## beta-tin [I4$_{1}$/amd]
DFT-LDA results
volume: 26.0 Å³ per atom
expt.: volume 27.05 Å³/atom (diffraction)